First-principles data

mTASK gives trigonal KNaCu2Se2 (P-3m1) (biaxially strained by -3% in the (0001) plane) a computed band gap of 1.7 eV. GW (G0W0@r2SCAN) predicts that orthorhombic Pb6S2Te3Se (Amm2) has a computed band gap of 0.8 eV. LDA predicts that monoclinic Te4Sb3AsCl4 (Cm) (biaxially strained by -2% in the (001) plane) has a computed band gap of 0.5 eV. SOGGA11-X gives tetragonal AgTl3P2Se2 (P-4m2) (constrained to the AgIn3P2Se2 lattice) (remark: doubtful: the run may have ended in a false, metastable or unconverged electronic or spin state) a computed band gap of 0.8 eV. In experiments on unstrained CuInSe2 (chalcopyrite, I-42d), the band gap is 1.04 eV (300 K). r²SCAN gives chalcopyrite CuInSe2 (I-42d) (+0.8% biaxial strain in the (110) plane) a computed band gap of 0.0 eV. When RuS2 (Pa-3) is measured, the band gap is 1.4 eV. LDA gives orthorhombic RuS2 (ruthenium disulphide) (Pnnm) a computed band gap of 1.0 eV. r2SCANh predicts that tetragonal Au2ZnGeS4 (I-42m) (constrained to the Ag2ZnGeS4 lattice) has a computed band gap of 0.7 eV. In experiments on unstrained V2O5 (orthorhombic layered (Pmmn)), the optical gap is 2.3 eV (single crystal, 300 K, transmission EELS). sX-LDA predicts that B-vanadium(V) oxide (biaxially strained by +4.5% in the (010) plane) has a computed band gap of 2.5 eV. Experimentally, unstrained Cu2ZnSiS4 (wurtz-stannite, Pmn21) has a band gap of 3.1 eV (indirect, E parallel to c, extrapolated to 0 K). HSE06 gives orthorhombic Cu2ZnSiS4 (copper zinc silicon sulfide) (Pmn2_1) (+2.25% strain applied along the [001] axis) a computed band gap of 2.7 eV. mTASK predicts that Mg3Mn3Se4Te2 (P3m1) (remark: not the ground state) has a computed band gap of 2.2 eV. LDA (VWN) predicts that tetragonal Li2HgSiTe4 (I-42m) has a computed band gap of 0.7 eV. HSE06 gives rhombohedral Lu2BiPO6 (R3m) a computed band gap of 4.1 eV. DD-r2SCANH predicts that hexagonal Fr6Se2IBr (P-6m2) ((0001)-plane biaxial strain: +2%, cell clamped out of plane) has a computed band gap of 3.2 eV. SOGGA gives orthorhombic BaCu2 (Cmmm) a computed band gap of 0.0 eV. SG4 predicts that BaAsF (Cmcm) has a computed band gap of 0.0 eV. HSE06 predicts that trigonal HgZn5S3Te3 (P3m1) has a computed band gap of 0.2 eV. TPSSh gives tetragonal Na2InGaTe4 (I-42m) a computed band gap of 1.1 eV. LDA predicts that ullmannite-type IrBiTe has a computed band gap of 0.5 eV. As measured, NbPt (phase not stated) has a band gap of 0 eV (a metal, no gap). WC predicts that orthorhombic NbPt (Pmma) has a computed band gap of 0.0 eV. PBEsol predicts that In2Ga2AlP5 (Imm2) has a computed band gap of 1.4 eV. r²SCAN gives orthorhombic ZnHg3Se2Te2 (Cmm2) a computed band gap of 0.0 eV. DD-r2SCANH predicts that AuAlS2 (C2/c) has a computed band gap of 1.8 eV. HSE06 gives tetragonal NaSrP (P4/nmm) a computed band gap of 0.9 eV. EV93 predicts that SrCaSn2O6 (Amm2) has a computed band gap of 3.1 eV. HSE06 predicts that monoclinic Ag2HgSiSeTe3 (Cm) has a computed band gap of 0.8 eV. HSE06 gives rhombohedral Sn2CSi (R3m) a computed band gap of 0.0 eV. As measured, Mg2GeSe4 (orthorhombic, Pnma) at ambient pressure has a band gap of 2.02 eV (single crystal). TM predicts that cubic Mg2GeSe4 (Fd-3m) (at a pressure of 1.5 GPa) has a computed band gap of 0.0 eV. r²SCAN gives tetragonal MoPt2 (I4/mmm) a computed band gap of 0.0 eV. HSEsol+SOC predicts that tetragonal CaPtZnAl2 (I4mm) has a computed band gap of 0.0 eV. r²SCAN gives BaAg2Sn2 (I4/mmm) (+0.75% biaxial strain in the (100) plane) a computed band gap of 0.0 eV. HSE06 gives monoclinic Sr4Se2BrCl3 (Cm) a computed band gap of 4.5 eV. HSE06 gives La2InGa3Al4 (Amm2) (+0.8% uniaxial strain along [001]) a computed band gap of 0.0 eV.